DFT results

When AsBrMg₂ (R3m) is calculated with PBE (remark: without LO-TO splitting), the top optical phonon is 332 cm⁻¹.
We ran vdW-DF-cx on C₂GeO₆ (C2) and found that its volume is 9 Å³ per atom.
When Ge₃N₈Sn₃ (Imm2) is calculated with PBE (remark: doubtful: the gap is so narrow that the bands may be inverted), the hole mass (harmonic mean over directions) is 0.775 m_e.
When NiPt₂Rh (P3m1) is calculated with PET-OMat-S (machine-learned potential), the shear modulus (Hill average) is 52.31 GPa, the Young's modulus (Hill average) is 145.5 GPa, the elastic constant C11 is 354.2 GPa, the elastic constant C12 is 167.5 GPa, the elastic constant C13 is 158.8 GPa and the elastic constant C33 is 320.6 GPa.
When bcc Nb is calculated with revPBE, the density of states at the Fermi level is 1.550 states/eV per atom and the mean Fermi velocity is 5.683 10⁵ m/s.
We ran HSE06@PBE on hexagonal O₃W (P6/mmm) and found that its computed smallest direct gap is 2.912 eV. Measurements on O3W (P21/c) find a smallest direct gap of 3.5 eV (direct optical gap, photoelectrochemical).
When In₂LuSm (Fm-3m) is calculated with PBE (remark: not the ground state), the density of states within about 0.2 eV of the Fermi level is 2.405 states/eV per atom, the mean Fermi velocity is 1.321 10⁵ m/s, the spin polarisation near the Fermi level is 75.17 % and the largest spin moment on one atom is 5.700 μB.
When Al₂GaIn₃Sb₆ (Cm) is calculated with SevenNet-l3i5+D3(BJ) (machine-learned potential), the lowest optical phonon at the zone centre (negative if imaginary) is 28.84 cm⁻¹.
When L12 Au₃Pd (Pm-3m) is calculated with TPSS (remark: doubtful), the density of states within about 0.2 eV of the Fermi level is 0.307 states/eV per atom.
When Bi4S3Te3 (R3m) is calculated with LDA, the energy of formation is -0.4 eV per atom.
When AgI-IV (+1.5% (001) biaxial strain) is calculated with PBE+D3(BJ), the volume is 30 Å³ per atom. When unstrained AgI (P6mm) is measured, the volume is 34.45 Å³/atom (diffraction).
We ran PBE on CdS₅Zn₄ (P3m1) (-1% (0001) biaxial strain) and found that its mean electron mass is 0.21 electron masses.